First-principles data

- rock-salt NaF in Fm-3m: r²SCAN calculated minimum direct energy gap 7.28 eV [measured: band gap = 11.5 eV]
- Li2MnN2 in P-3m1, trigonal: r²SCANh calculated minimum direct energy gap 2.04 eV, density ρ 3.94 g cm⁻³, decomposition energy (negative if stable) -1 meV/atom
- SiSeS in P21/c, monoclinic: HSE calculated minimum direct energy gap 3.77 eV
- alpha-GeSe in Pnma: HSE calculated minimum direct energy gap 1.30 eV, calculated fundamental gap including spin–orbit effects 0.90 eV [measured: smallest direct gap = 1.21 eV (orthorhombic layered, 300 K, photoreflectance), band gap = 1.08 eV (powder, optical reflectance)]
- MgSb2Se4 in Cmc21, orthorhombic: HSE calculated minimum direct energy gap 1.75 eV, calculated fundamental gap including spin–orbit effects 1.53 eV
- hexagonal GOS in P-3m1, trigonal: HSE calculated minimum direct energy gap 4.31 eV [measured: optical gap = 4.6 eV (roughly, at an unstated temperature)]
- Sr(N3)2 (strontium azide) in Fddd, orthorhombic: r²SCANh calculated minimum direct energy gap 4.92 eV, calculated fundamental gap including spin–orbit effects 4.88 eV, density ρ 2.74 g cm⁻³, decomposition energy (negative if stable) 82 meV/atom [measured: density = 2.73 g/cm³]
- SrIn2O4 (strontium indate) in P6322, hexagonal: HSE calculated minimum direct energy gap 2.40 eV, calculated fundamental gap including spin–orbit effects 2.39 eV [measured: SrIn2O4 (tunnel structure, Pnma): band gap = 3.6 eV]
- NaC3ON3 in Pbca, orthorhombic: HSE calculated minimum direct energy gap 3.70 eV
- Na2BeSe2 in Ibam, orthorhombic: HSE calculated minimum direct energy gap 3.99 eV, calculated fundamental gap including spin–orbit effects 3.86 eV
- ZnIn2S4 (ZIS) in R3m, rhombohedral: r²SCAN+rVV10 calculated minimum direct energy gap 0.55 eV [measured: ZnIn2S4 (hexagonal, P63mc): band gap = 2.4 eV (powder, UV-vis diffuse reflectance)]
- Sm2Sn2O7 in Fd-3m: HSE (remark: 4f levels left out) calculated minimum direct energy gap 4.50 eV, calculated fundamental gap including spin–orbit effects 4.48 eV
- CaTeO4 in Pbcn: HSE calculated minimum direct energy gap 4.41 eV
- ZnBeS2 in R3m, rhombohedral: HSE06+D3 calculated minimum direct energy gap 4.60 eV, density ρ 3.49 g cm⁻³, decomposition energy (negative if stable) 62 meV/atom
- Ag2CdSnSe3S in Cm, monoclinic: HSE calculated minimum direct energy gap 0.82 eV, calculated fundamental gap including spin–orbit effects 0.78 eV
- TiGeTe4 in Cmc21, orthorhombic: HSE calculated minimum direct energy gap 0.78 eV
- CdZn4Te4Se in Imm2, orthorhombic: HSE calculated minimum direct energy gap 1.89 eV, density ρ 5.52 g cm⁻³, decomposition energy (negative if stable) 14 meV/atom
- CuZn2InSe4 in I-42m, tetragonal: HSE calculated minimum direct energy gap 1.44 eV, calculated fundamental gap including spin–orbit effects 1.34 eV, density ρ 5.40 g cm⁻³, decomposition energy (negative if stable) 4 meV/atom
- InAlP2 in P-4m2: r²SCANh calculated minimum direct energy gap 2.60 eV, density ρ 3.71 g cm⁻³, decomposition energy (negative if stable) 15 meV/atom [measured: In0.5Al0.5P (zincblende random alloy, F-43m): smallest direct gap = 2.6 eV (film, low-temperature optical absorption)]
- Cu2InAlSe3S in P1, triclinic: HSE calculated minimum direct energy gap 1.60 eV, calculated fundamental gap including spin–orbit effects 1.55 eV
- Mg6SiO8 in Fm-3m, cubic: HSE calculated minimum direct energy gap 6.87 eV, density ρ 3.50 g cm⁻³, decomposition energy (negative if stable) 39 meV/atom
- AlI3Cl6 in P-1, triclinic: HSE calculated minimum direct energy gap 2.52 eV
- CsSrP in Pnma, orthorhombic: HSE calculated minimum direct energy gap 2.37 eV, calculated fundamental gap including spin–orbit effects 2.31 eV
- Zn2Ga2O5 in R3m, rhombohedral: HSE calculated minimum direct energy gap 3.01 eV, calculated fundamental gap including spin–orbit effects 3.00 eV, density ρ 5.91 g cm⁻³, decomposition energy (negative if stable) 91 meV/atom
- ErBiCl6 in C2, monoclinic: HSE06+D3 (remark: 4f levels left out) calculated minimum direct energy gap 5.08 eV, calculated fundamental gap including spin–orbit effects 4.04 eV
- PdCrSbO6 in P42nm: HSE calculated minimum direct energy gap 2.12 eV
- Ba4P2O in Cmce, orthorhombic: HSE calculated minimum direct energy gap 1.59 eV, calculated fundamental gap including spin–orbit effects 1.59 eV
- SrBi2O4 in C2/m: HSE06+D3 calculated minimum direct energy gap 3.83 eV, calculated fundamental gap including spin–orbit effects 3.58 eV, density ρ 7.86 g cm⁻³, decomposition energy (negative if stable) -21 meV/atom [measured: density = 7.392 g/cm³ (from XRD lattice parameters)]
- HfTeO5 in C2/c, monoclinic: HSE calculated minimum direct energy gap 4.07 eV, calculated fundamental gap including spin–orbit effects 3.90 eV
- Sr6P3N in R-3, rhombohedral: HSE calculated minimum direct energy gap 1.80 eV, calculated fundamental gap including spin–orbit effects 1.58 eV, density ρ 3.33 g cm⁻³, decomposition energy (negative if stable) 36 meV/atom
- SiAs4Se8 in C2, monoclinic: HSE06+D3 calculated minimum direct energy gap 1.65 eV, calculated fundamental gap including spin–orbit effects 1.62 eV, density ρ 4.69 g cm⁻³, decomposition energy (negative if stable) 69 meV/atom
- Ba(AsF6)2 (barium hexafluoroarsenate) in P-4m2, tetragonal: HSE06+D3 calculated minimum direct energy gap 8.30 eV, calculated fundamental gap including spin–orbit effects 8.29 eV, density ρ 3.46 g cm⁻³, decomposition energy (negative if stable) 13 meV/atom